Simulation summary

Task: estimate the DFT (PBEsol) result for CdHgSe2 (space group P-4m2).
Answer: bulk modulus B0 52 GPa

Q: What does PET-OMat-S (machine-learned potential) give for TiMoCoPt (space group F-43m) (remark: not the ground state)?
A: The bulk modulus B0 is 195 GPa.

Q: What does PET-OMat-S (machine-learned potential) give for Heusler TiCo2Sn?
A: The bulk modulus B0 is 156 GPa.

Task: estimate the PET-OMat-S (machine-learned potential) result for TiAgCoAl (space group Pmmm).
Answer: bulk modulus B0 133 GPa

Task: estimate the DFT (PBE) result for CaTe2 (space group Pa-3).
Answer: bulk modulus B0 29 GPa

Task: estimate the MACE-MPA-0 (machine-learned potential) result for ScGa2AlO6 (space group R3).
Answer: bulk modulus B0 191 GPa

Q: What does r2SCAN meta-GGA give for CaMg2Sb2 (space group P-3m1) (on the lattice of CaMg2Bi2)?
A: The bulk modulus B0 is 34 GPa.

Task: estimate the SevenNet-0 (machine-learned potential) result for AlNO4 (space group P3121).
Answer: bulk modulus B0 61 GPa

Q: What does r2SCAN meta-GGA give for beta-LiPb?
A: The bulk modulus B0 is 35 GPa.

Q: What does SevenNet-0 (machine-learned potential) give for TiRuO4 (space group P-421m)?
A: The bulk modulus B0 is 223 GPa.

Q: What does SevenNet-l3i5 (machine-learned potential) give for Ag2HOI (space group Pnma)?
A: The bulk modulus B0 is 15 GPa.

Task: estimate the r2SCAN meta-GGA result for alpha-germanium telluride (space group R3m).
Answer: bulk modulus B0 31 GPa
As measured, it has a bulk modulus of 49.9 GPa.

Q: What does MACE-MPA-0 (machine-learned potential) give for Hf2Zr2N3 (space group R3m)?
A: The bulk modulus B0 is 215 GPa.

Task: estimate the MACE-MPA-0 (machine-learned potential) result for VCu2Sn (space group Ama2).
Answer: bulk modulus B0 107 GPa

Task: estimate the DFT (PBEsol) result for Pt3S4 (space group Fd-3m).
Answer: bulk modulus B0 147 GPa

Q: What does r2SCAN meta-GGA give for FeSbI (space group Pmn21)?
A: The bulk modulus B0 is 71 GPa.

Q: What does MACE-MPA-0 (machine-learned potential) give for Co2InNi (space group Cmmm)?
A: The bulk modulus B0 is 161 GPa.

Q: What does DFT (PBEsol) give for CuAu-ordered Ga2AsP?
A: The bulk modulus B0 is 77 GPa.

Task: estimate the PET-OMat-S (machine-learned potential) result for Fe2HfO4 (space group Fd-3m).
Answer: bulk modulus B0 138 GPa

Task: estimate the DFT (PBEsol) result for Ga4PAs2Sb (space group P3m1).
Answer: bulk modulus B0 66 GPa

Task: estimate the vdW-DF-cx result for HfSSe (space group P2/m).
Answer: bulk modulus B0 39 GPa

Task: estimate the MACE-MPA-0 (machine-learned potential) result for Pd3Fe (space group I4/mmm).
Answer: bulk modulus B0 170 GPa
Experimentally, Pd3Fe (atomically ordered cubic (Cu3Au type), Pm-3m) has a bulk modulus of 188 GPa (single crystal, high-pressure single-crystal neutron diffraction).

Task: estimate the DFT (PBEsol) result for Co (space group Fm-3m).
Answer: bulk modulus B0 240 GPa
In experiments on it, the bulk modulus is 187 GPa (fcc).

Task: estimate the DFT-LDA result for rock-salt lanthanum monosulfide.
Answer: bulk modulus B0 97 GPa
Experiment gives it a bulk modulus of 89 GPa (powder, synchrotron X-ray diffraction in a diamond anvil cell).

Q: What does MACE-MPA-0 (machine-learned potential) give for fluorite-type PtIn2?
A: The bulk modulus B0 is 82 GPa.

Task: estimate the DFT (PBEsol) result for TiWC (space group P3m1).
Answer: bulk modulus B0 257 GPa

Task: estimate the GFN1-xTB (tight binding) result for Ga4InAs5 (space group R3m).
Answer: bulk modulus B0 58 GPa

Task: estimate the DFT (PBEsol) result for Sr2TiPbO6 (space group P4/mmm).
Answer: bulk modulus B0 148 GPa

Q: What does SevenNet-0 (machine-learned potential) give for Li2HfWO6 (space group R3)?
A: The bulk modulus B0 is 120 GPa.

Q: What does PET-OMat-S (machine-learned potential) give for PtInAl (space group F-43m)?
A: The bulk modulus B0 is 108 GPa.

Q: What does PET-MAD-S 1.6 (machine-learned potential) give for rock-salt ScN (space group Fm-3m)?
A: The bulk modulus B0 is 203 GPa.
Measurements on it find a bulk modulus of 221 GPa (powder, synchrotron XRD in a diamond anvil cell to 53.9 GPa).

Q: What does DFT-LDA give for CsSnBr3 (space group Pm-3m) (on the lattice of CsSnI3)?
A: The bulk modulus B0 is 12 GPa.